Computed values

1. Ga2SeS, neutral S-on-Se antisite in a sheet, 36-atom supercell: DFT (PBE) (remark: doubtful) E_vac − E_VBM 5.9 eV
2. In3Al5P8 (Cm), Ge substitutional on Al (site 4 of 5), 1 of 10 replaced: r2SCAN meta-GGA (remark: doubtful: it includes the strain energy of another functional's geometry) ΔE_sub 2.2 eV
3. ScCu2InO4 (P-3m1), at a (0001) biaxial strain of -1%: HSE06 hybrid DFT calculated largest spacing between adjacent energy levels near the Fermi level 2.216 eV, calculated highest occupied to lowest unoccupied eigenvalue gap 2.216 eV
4. TiO2 (titanium dioxide) (Pnma), (010) face, 5.7 Å thick: HSE06 hybrid DFT E_vac − E_VBM 8.9 eV [expt.: TiO2 (anatase, I41/amd): ionisation energy = 7.3 eV (valence band maximum relative to vacuum)]
5. Ta2NbN3 (P-62c), Sb substitutional on Ta (6-fold site), 1 of 12 replaced: r2SCAN meta-GGA ΔE_sub 7.1 eV
6. Ba3P4 (010) surface (Fdd2), 4.6 Å thick: DFT (PBE) E_vac − E_VBM 2.8 eV
7. InGaS3 (R3c), Si substitutional on Ga, 1 of 8 replaced: DFT (PBEsol) cell length a 6.348 Å, c 17.03 Å, average nearest-neighbor distance at the 6-coordinate dopant site 2.399 Å, relative change in volume per atom -0.108 %
8. ScAlN2 (Pna21), (010) surface, 10.3 Å film: HSE06 hybrid DFT calculated smallest direct gap 3.627 eV
9. thallium indium disulfide-III: DFT (PBEsol) cell length a 3.826 Å, c 14.64 Å, density 6.860 g/cm3, avg. NN distance rNN 2.761 Å, shortest interatomic contact 2.637 Å [expt.: a = 3.83, c = 14.88 Å (X-ray diffraction)]
10. PdNi (R-3m): DFT (PBE) electronic density of states near the Fermi level (within about 0.4 eV) 1.459 states/eV per atom, spin polarisation of the electronic states near the Fermi level -56.93 %, largest local spin magnetic moment μ_spin 0.843 μB
11. In2GaAl9N12 (P31m): DFT (PBEsol) E_form -1.1 eV atom⁻¹
12. CdHgSe2 (11-20) surface (P3m1), 8.7 Å thick: PET-OMAD-S (machine-learned potential) surface energy 0.2 J/m^2
13. InAlN2 (P3m1), neutral missing Al atom, 36-atom supercell: AM05 (remark: doubtful: the moment doesn't fit the electron count, so bands are partly filled on this k-mesh) total magnetic moment per cell 2.818 μB, largest local spin magnetic moment μ_spin 0.412 μB
14. HfTa2C3 (P-3m1), (10-10) surface, 11.0 Å film: DFT (PBEsol) avg. NN distance rNN 2.112 Å, film thickness measured between the outermost atomic centers 9.763 Å, shortest interatomic contact 1.991 Å
15. MoTeSe, 2D form: DFT (PBEsol) electron affinity χ 3.8 eV
16. In5GaTe6, sheet: DFT (PBEsol) avg. NN distance rNN 2.747 Å, vertical distance between the top and bottom atoms 5.647 Å, cell length a 4.247 Å, lattice constant b 22.06 Å, Te–neighbour distance averaged over the 3 closest atoms 2.811 Å
17. ZrSnS2Se2 (P2/m): DFT-LDA mean atomic volume 23 A^3/atom
18. Au (Fm-3m), (001) surface, 10.3 Å film: DFT (PBEsol) surface energy 1.2 J/m^2 [expt.: Au (Fm-3m): mean surface energy = 1.4 J/m² (solid-vapor)]
19. Hf2S2TeSe (P3m1), neutral Se-on-Te antisite (site 1 of 2), 36-atom supercell: PBE+D3(BJ) average outward displacement of the defect's nearest neighbors -0.050 Å, maximum atomic displacement in the host lattice 0.053 Å
20. TaNbC2 (P-6m2), neutral Ta vacancy, 36-atom cell: DFT (PBEsol) electronic density of states near the Fermi level (within about 0.4 eV) 0.592 states/eV per atom
21. α-tin monoxide, 2D form, layer number N = 1: PBE+D3(BJ) E_form -1.2 eV atom⁻¹
22. Ba2NbRuO6 (Fm-3m): MACE-MPA-0 (machine-learned potential) bulk modulus B0 157 GPa
23. RuRhAl2 (P4/mmm): DFT (PBEsol) GH 123.3 GPa, VRH-averaged elastic modulus E 311.2 GPa, ΔE_mix vs. Pm-3m RhAl and Pm-3m RuAl -41.55 meV per atom, Hill-averaged Poisson ratio 0.261, longitudinal wave velocity of the polycrystalline aggregate 6.837 km s⁻¹, speed of sound (shear waves, polycrystal) 3.887 km s⁻¹
24. ZrPtSi (Pnma), (001) surface, 15.1 Å film: PW91 (remark: doubtful: it includes the strain energy of another functional's geometry) surface energy 2.2 J/m^2
25. ReFe3 (0001) surface (P63/mmc), 8.1 Å thick: r2SCAN meta-GGA (remark: doubtful) work function 5.1 eV
26. Ta3CrTe4Se4, 2D form: DFT-LDA (remark: not the ground state) net spin moment 0.2 μB per atom
27. InGa4P5 (100) surface (Imm2), 4.0 Å thick: DFT (PBE) E_vac − E_VBM 5.6 eV
28. wurtzite magnesium telluride, neutral missing Te atom, 36-atom supercell, Mg-rich conditions: LAK (remark: doubtful: it includes the strain energy of another functional's geometry) energy of formation 2.1 eV
29. Ru2GeSi (P21): DFT (PBE) mean atomic volume 14 A^3/atom
30. TaPt3 (100) surface (Pmmn), 4.6 Å thick: DFT (PBEsol) surface energy 2.1 J/m^2
31. fluorite-type PtSn2 (Fm-3m), (111) surface, 15.1 Å film: MS2 (remark: doubtful: it includes the strain energy of another functional's geometry) surface energy 0.7 J/m^2
32. Y3AlN4 (R-3m): DFT (PBEsol) mean atomic volume 13 A^3/atom